{"compound": "Tl2InAlSe4", "space_group": "C2", "method": "HSE06", "theoretical minimum direct energy gap [eV]": 2.71, "theoretical band gap in the presence of spin-orbit coupling [eV]": 2.17, "theoretical direct band gap with SOC [eV]": 2.43}
{"compound": "strontium yttrium tantalate", "space_group": "P2₁/c, No. 14", "method": "GW (G₀W₀@r2SCAN)", "theoretical minimum direct energy gap [eV]": 6.18, "quasiparticle residue at the top of the valence band": 0.77, "QP weight at the CBM": 0.82, "theoretical band gap in the presence of spin-orbit coupling [eV]": 6.10, "theoretical direct band gap with SOC [eV]": 6.13, "lab value": "optical gap 4.7 eV (at room temperature, from the onset of optical absorption), band gap 4.7 eV (powder, diffuse reflectance)"}
{"compound": "Na₅MnZr₂F₁₅", "space_group": "Cmcm, No. 63", "method": "HSE06", "theoretical minimum direct energy gap [eV]": 5.55}
{"compound": "Na₂RuBr₆", "space_group": "P2₁/c, No. 14", "method": "r2SCAN+rVV10", "theoretical minimum direct energy gap [eV]": 0.44}
{"compound": "K₃CuCd₂F₉", "space_group": "C2/m, No. 12", "method": "r2SCAN", "theoretical minimum direct energy gap [eV]": 1.01}
{"compound": "manganese uranate", "space_group": "Imma, No. 74", "method": "HSE06", "theoretical minimum direct energy gap [eV]": 2.01, "theoretical band gap in the presence of spin-orbit coupling [eV]": 1.79}
{"compound": "SrUMoO₆", "space_group": "C2/c, No. 15", "method": "HSE06", "theoretical minimum direct energy gap [eV]": 1.85}
{"compound": "ordered Cs₀.₆Rb₀.₄Br", "space_group": "C2/m, No. 12", "method": "r2SCAN+rVV10", "theoretical minimum direct energy gap [eV]": 4.84}
{"compound": "AgFe₂Mo₃O₁₂", "space_group": "P1̄, No. 2", "method": "HSE06", "theoretical minimum direct energy gap [eV]": 1.19}
{"compound": "Zn2GeSiN4", "space_group": "I-42m", "method": "HSE06", "theoretical minimum direct energy gap [eV]": 3.29, "theoretical band gap in the presence of spin-orbit coupling [eV]": 3.22}
{"compound": "PbSiH₂F₈", "space_group": "C2/m, No. 12", "method": "HSE06", "theoretical minimum direct energy gap [eV]": 6.55, "theoretical band gap in the presence of spin-orbit coupling [eV]": 5.90, "theoretical direct band gap with SOC [eV]": 6.04}
{"compound": "FrTl₅Cl₆", "space_group": "C2/m, No. 12", "method": "HSE06", "theoretical minimum direct energy gap [eV]": 3.74, "theoretical band gap in the presence of spin-orbit coupling [eV]": 3.43, "theoretical direct band gap with SOC [eV]": 3.50}
{"compound": "magnesium ferrite", "space_group": "Cmcm, No. 63", "method": "HSE06", "theoretical minimum direct energy gap [eV]": 2.66}
{"compound": "RbK₃Na₂Cl₆", "space_group": "C2/m, No. 12", "method": "HSE06", "theoretical minimum direct energy gap [eV]": 6.38, "theoretical band gap in the presence of spin-orbit coupling [eV]": 6.34}
{"compound": "LiBaCeS₃", "space_group": "Cmcm, No. 63", "method": "HSE06", "theoretical minimum direct energy gap [eV]": 2.52}
{"compound": "In₂(TeO₃)₃", "space_group": "Pnma, No. 62", "method": "r2SCAN", "theoretical minimum direct energy gap [eV]": 3.59, "theoretical band gap in the presence of spin-orbit coupling [eV]": 3.52}